Computed values

HSE06+D3 run on CeOBr2 (space group P63/mmc) finished: mean atomic volume = 22 Å³ per atom
r2SCAN meta-GGA run on HgZn₂BeSe₄ (space group I-4) finished: mean atomic volume = 23 Å³ per atom
optB86b-vdW run on Pb₅As₄ (space group P-3m1) finished: mean atomic volume = 28 Å³ per atom
r2SCAN+rVV10 run on La₈As₂O₈Se (space group C2/m) finished: mean atomic volume = 22 Å³ per atom
r2SCAN meta-GGA run on ZrTaONS₂ (space group P2₁) finished: mean atomic volume = 15 Å³ per atom
DFT (PBEsol) run on neodymium metaborate (space group C2/c) finished: mean atomic volume = 10 Å³ per atom; vs experimental value: volume = 10.18 Å³/atom (diffraction)
r2SCAN+U run on BaCr₂VO₆ (space group C2/m) finished: mean atomic volume = 12 Å³ per atom
r2SCAN+rVV10 run on PbBiS₃Cl (space group C2/m) finished: mean atomic volume = 25 Å³ per atom
r2SCAN+rVV10 run on GaVO₂(OH)₂ (space group C2/m) finished: mean atomic volume = 9 Å³ per atom
r2SCAN+D4 run on Si3C2S2 (space group P-4m2) finished: mean atomic volume = 15 Å³ per atom
HSE06 hybrid DFT run on LiCu₃H₄ (space group I-42m) finished: mean atomic volume = 8 Å³ per atom
r2SCAN+rVV10 run on SnNb2O6 (space group C2/c) finished: mean atomic volume = 13 Å³ per atom; vs experimental value: volume = 12.87 Å³/atom (diffraction)
vdW-DF-cx run on Tl₂NbS₂ (space group P6₃/mmc) finished: mean atomic volume = 23 Å³ per atom
r2SCAN meta-GGA run on ScHf7B8C4 (space group R3m) finished: mean atomic volume = 11 Å³ per atom
r2SCAN meta-GGA run on Sc₃C₄ (space group P4/mnc) finished: mean atomic volume = 12 Å³ per atom
rev-vdW-DF2 run on Ta₄MoSe₁₀ (space group P-3m1) finished: mean atomic volume = 21 Å³ per atom
r2SCAN meta-GGA run on ordered Mg₂.₅Hg₀.₅Ga (space group I4/mcm) finished: mean atomic volume = 20 Å³ per atom
r2SCAN meta-GGA run on antiperovskite Ni₃InN finished: mean atomic volume = 11 Å³ per atom
r2SCAN meta-GGA run on Ca₂AgN (space group P2₁/m) finished: mean atomic volume = 20 Å³ per atom
r2SCAN meta-GGA run on rhombohedral Lu₆MoO₁₂ finished: mean atomic volume = 13 Å³ per atom
r2SCAN meta-GGA run on Fe₃Pd (space group Fm-3m) finished: mean atomic volume = 13 Å³ per atom; vs experimental value: Fe3Pd (Pm-3m): volume = 13.91 Å³/atom (diffraction)
r2SCAN meta-GGA run on BaLaAlO₄ (space group P2₁2₁2₁) finished: mean atomic volume = 15 Å³ per atom
r2SCAN meta-GGA run on Sm₆BeI₁₂ (space group R-3) finished: mean atomic volume = 41 Å³ per atom
r2SCAN meta-GGA run on Fe₅OsBe₄Si₆ (space group P4/mmm) finished: mean atomic volume = 10 Å³ per atom
r2SCAN meta-GGA run on K2Ag (space group I4/mcm), no spin finished: mean atomic volume = 44 Å³ per atom
r2SCAN meta-GGA run on gadolinia (space group C2/m) finished: mean atomic volume = 14 Å³ per atom; vs experimental value: Gd2O3 (Ia-3): volume = 15.70 Å³/atom (diffraction)
r2SCAN meta-GGA run on In7SnO12 (space group Pa-3) finished: mean atomic volume = 13 Å³ per atom
r2SCAN meta-GGA run on Zn₂SnSiP₄ (space group I-4) finished: mean atomic volume = 21 Å³ per atom
HSE06+D3 run on mercuric iodide (space group Cmce) finished: mean atomic volume = 39 Å³ per atom; vs experimental value: HgI2 (P42/nmc): volume = 39.46 Å³/atom (diffraction)
r2SCAN meta-GGA run on SmNiH4 (space group Cmcm) finished: mean atomic volume = 9 Å³ per atom
r2SCAN+rVV10 run on Y4MgAg3 (space group Im-3m) finished: mean atomic volume = 24 Å³ per atom
r2SCAN+rVV10 run on thallium(I) orthovanadate (space group P6₃) finished: mean atomic volume = 19 Å³ per atom